Calculated properties

## Hg3AsS4Br in P63mc
revPBE results
remark: it relaxed far from the starting structure
volume per atom: 40.0 A^3/atom

## CdI2-type ZrSe2
rVV10 results
volume per atom: 26.1 A^3/atom

## wurtzite-derived BeSiN2
revPBE results
isotropic shear modulus: 170 GPa
E_iso: 402 GPa
polycrystalline Poisson's ratio ν: 0.186
single-crystal elastic constant C11: 476 GPa
single-crystal elastic constant C12: 112 GPa
single-crystal elastic constant C13: 73.1 GPa

## LiAlO2 in P41212
r2SCANh results
calculated band gap Eg: 6.42 eV

## alpha-MnAs
BLYP results
magnetic moment: 1.57 μ_B/atom
observed: saturation moment per atom 1.7 μB (NiAs type, extrapolated to 0 K, magnetization)

## Ag2Nb(S2)(P2S6) in Pnma
HSEsol results
cell length a: 12.209 Å
lattice parameter b: 26.363 Å
c-axis lattice parameter: 6.731 Å
observed: a = 12.219, b = 26.372, c = 6.752 Å (diffraction, on the paper's own axes)

## cubic AlAs
HSE06+D3 results
enthalpy of formation: -0.55 eV per atom
observed: formation enthalpy -27.8 kcal/mol (298 K)

## B2 TiOs
RPBE results
enthalpy of formation: -0.69 eV per atom

## orthorhombic Rb2CuCl4 in Cmce
DFT (r2SCAN) results
volume per atom: 28.6 A^3/atom
observed: volume 28.70 Å³/atom (diffraction)

## rhombohedral Ag5IO6 in R-3c
r2SCAN+D4 results
volume per atom: 13.4 A^3/atom
observed: volume 13.63 Å³/atom (diffraction)

## delta-Y2S3
DFT-LDA results
cell length a: 10.011 Å
lattice parameter b: 3.945 Å
c-axis lattice parameter: 17.240 Å
angle β between lattice vectors a and c: 98.70 deg

## rutile-type CrO2
vdW-DF3-opt2 results
magnetic moment: 0.67 μ_B/atom
observed: saturation moment per atom 0.667 μB (0 K)